Simulation summary

| Compound | Space group | System | Functional | Remark | Result | experiment |
|---|---|---|---|---|---|---|
| Al7P6As | Cm | neutral Al vacancy (site 4 of 7), 42-atom cell | r²SCAN+rVV10 | doubtful: the moment doesn't fit the electron count, so bands are partly filled on this k-mesh | total spin moment ms of the cell 2.268 μB; maximum atom-resolved spin moment 0.279 μB | - |
| Ge2Bi2SeSTe3 | Cm | - | SevenNet-0 (machine-learned potential) | - | frequency of the highest optical mode at Γ in the computed cell 237.7 cm-1 | - |
| elemental selenium | Pm-3m | - | rev-vdW-DF2 | - | mean atomic volume 22.8 A^3/atom | Se (P21/c): volume 30.13 Å³/atom (diffraction) |
| NbTaN2 | P-6m2 | (11-20) surface, 8.9 Å thick | r²SCAN+SOC | - | work function φ 3.98 eV | - |
| ZnMgSSe | P3m1 | (11-20) surface, 6.1 Å thick | DFT-PBE | - | electron affinity χ 3.38 eV | - |
| WMo3Te3S2Se3 | Pm | - | rev-vdW-DF2 | - | average electron effective mass 0.63 mₑ | - |
| Hf2GeSiO8 | I-4 | Zr substituting for Hf (site 1 of 2), 1 in 4 | DFT-PBEsol | - | unit cell dimension a 4.785 Å; lattice constant c 10.43 Å; mean dopant-site bond length (CN = 8) 2.200 Å; volumetric strain based on volume per atom 0.499 % | - |
| Th3B2C3 | P2/m | Ga_B, 1 out of 8 | DFT-PBEsol | - | electronic DOS in a window of about ±0.4 eV centered on the Fermi energy 0.412 states/eV per atom | - |
| InAlCO | P3m1 | (11-20) surface, 8.5 Å film | PBE+D3(BJ) | doubtful: it includes the strain energy of another functional's geometry | specific surface energy 1.27 J m⁻² | - |
| Al4Li9 | P-1 | (100) surface, 8.7 Å thick | DFT-PBE | - | electronic DOS in a window of about ±0.2 eV centered on the Fermi energy 0.436 states/eV per atom | - |
| KRbAs2F12 | P-1 | Sb_As, 1 out of 4 | PET-OMat-S+D3(BJ) (machine-learned potential) | - | substitution energy -1.17 eV | - |
| BiSbSe2Te | R3m | - | PET-OMat-S+D3(BJ) (machine-learned potential) | - | c44 23.01 GPa; Hill-averaged Poisson ratio 0.272 | - |
| CuSnO2 | P4mm | - | optB88-vdW+U | - | electronic DOS in a window of about ±0.2 eV centered on the Fermi energy 0.483 states/eV per atom; ⟨vF⟩ 3.022 10⁵ m/s | - |
| Au3Pd2 | - | (100)-oriented film, ~8 Å thick ({211} of the parent cubic lattice) | DFT-PBEsol | - | calculated Eg 0.00 eV | - |
| tungsten(VI) sulfide | P4/ncc | - | TPSS | doubtful: it includes the strain energy of another functional's geometry | E_form -0.23 eV per atom | - |
| delta-caesium lead triiodide | Pnma | (010) surface, 9.5 Å thick | DFT-HSE06 | - | electron affinity χ 2.70 eV | - |